First-principles data

orthorhombic Au1 K1 S1 [#63], [001] axis strained by -2.4%, remaining dimensions unchanged by PBEsol0 => calculated minimum direct band gap 3.507 eV
Zn2SnGeO6 [R3] by LAK => calculated minimum direct band gap 2.599 eV
wurtzite zinc telluride [#186] by GW (G0W0@PBEsol) => calculated minimum direct band gap 2.260 eV [expt.: ZnTe (P63mc): band gap = 2.3 eV (nanostructure, micro-photoluminescence of single nanowires at room temperature)]
monoclinic Cl4 Pb1 Sn1 [#12] by HSE06 => calculated minimum direct band gap 3.666 eV
rhombohedral B4 Ga1 N5 [#160], -1% equibiaxial strain in (10-10) by r²SCAN => calculated minimum direct band gap 3.543 eV
high-temperature clinoenstatite (magnesium metasilicate) by HSE06@PBE => calculated minimum direct band gap 6.875 eV [expt.: MgSiO3 (enstatite, Pbca): band gap = 8.8 eV (300 K, normal-incidence specular reflectance)]
trigonal Mo1 S3 Te1 W1 [#156] by PBE => calculated minimum direct band gap 1.235 eV
trigonal S1 Se1 Zn2 [#156] by PBEsol => calculated minimum direct band gap 1.260 eV
Ge2ZrTiO6 [P4/mmm], at 6 GPa by mBJ => calculated minimum direct band gap 2.530 eV
tetragonal LaNbO4 (lanthanum niobate) [#115] by PBE => calculated minimum direct band gap 2.093 eV [expt.: LaNbO4 (C2/c): optical gap = 4.35 eV (from a fit that allows for excitons, at an unstated temperature, by diffuse reflectance, on a powder)]
ZrSnS4, sheet, on the lattice of TiSnS4 by HSE06 (remark: doubtful: the step to a band edge, which was taken from another method's bands, may not hold here) => calculated minimum direct band gap 1.902 eV
PtS2 (platinum(IV) sulfide), 2D form by HSEsol => calculated minimum direct band gap 2.807 eV
rhombohedral Pb1 Se1 Sn1 Te1 [#160] by HSE06@PBE => calculated minimum direct band gap 0.393 eV
Al3B3N5P [P3m1] by HSE06 (remark: doubtful: the cell's symmetry or starting geometry may have kept it from a lower structure) => calculated minimum direct band gap 1.624 eV
rhombohedral Ga1 In1 O3 [#155], -2.25% equibiaxial strain in (10-10) by HSE06@PBE => calculated minimum direct band gap 3.183 eV [expt.: unstrained Ga1 In1 O3 (β-Ga2O3 type, C2/m): band gap = 3.3 eV (approximate)]
rhombohedral BaC2 (barium acetylide) [#166] by HSE06@PBE => calculated minimum direct band gap 3.185 eV
tetragonal Ba2 Ca1 S6 W1 [#87], -2% equibiaxial strain in (001) by PBEsol => calculated minimum direct band gap 0.373 eV
CsKCdSe2 [P-4m2], on the lattice of CsKMgSe2 by HSE06@PBE => calculated minimum direct band gap 2.235 eV
6H-silicon carbide, initially P63mc by PBE => calculated minimum direct band gap 3.125 eV [expt.: SiC (cubic, F-43m): smallest direct gap = 6.0 eV (300 K)]
SnO, sheet, -1.6% biaxial strain in its plane by PBEsol => calculated minimum direct band gap 2.656 eV
rhombohedral ZnGeN2 (zinc germanium nitride) [#160] by HSEsol => calculated minimum direct band gap 0.240 eV [expt.: ZnGeN2 (beta-NaFeO2-type orthorhombic, Pna21): band gap = 3.4 eV (powder, UV-vis diffuse reflectance)]
rhombohedral B1 In1 N2 [#160] by GW (G0W0@PBE) => calculated minimum direct band gap 1.515 eV
rhombohedral Sc2O3 (scandia) [#167], uniaxial strain ε = -1% along [1-100] by LDA => calculated minimum direct band gap 4.239 eV [expt.: unstrained Sc2O3 (cubic, Ia-3): band gap = 6.0 eV]
orthorhombic Al4 P1 Sb3 [#38] by PBEsol+D3 => calculated minimum direct band gap 0.282 eV
monoclinic Hf1 Se4 Zr1 [#12] by LDA (remark: doubtful: the gap is so narrow that the bands may be crossed or inverted) => calculated minimum direct band gap 0.036 eV
tetragonal Li2CaGeO4 (lithium calcium germanate) [#121], -0.5% equibiaxial strain in (001) by PBEsol => calculated minimum direct band gap 4.386 eV
tetragonal Ba3 Cd1 O1 P2 [#123] by HSE06@PBE => calculated minimum direct band gap 1.255 eV
cubic Cd3 Hg1 Te4 [#215], -1% equibiaxial strain in (001) by LDA => calculated minimum direct band gap 0.162 eV [expt.: Cd0.75Hg0.25Te (alloy, F-43m): optical gap = 1.03 eV (film, electrodeposited, annealed at 300 C, optical absorption)]
Ge5Si3 [Cm], +1.5% uniaxial strain along [100] by GFN1-xTB (tight binding) (remark: doubtful: the gap is so narrow that the bands may be crossed or inverted) => calculated minimum direct band gap 0.575 eV
GeSi2 [P3m1], -3% uniaxial strain along [0001], other dimensions held by PBEsol => calculated minimum direct band gap 0.807 eV
calcite-type aluminum orthoborate [#167] by LDA => calculated minimum direct band gap 5.821 eV
monoclinic Ge2 N8 Si1 Sn3 [#6], uniaxial strain ε = +1.5% along [100] by HSE06@PBE => calculated minimum direct band gap 1.996 eV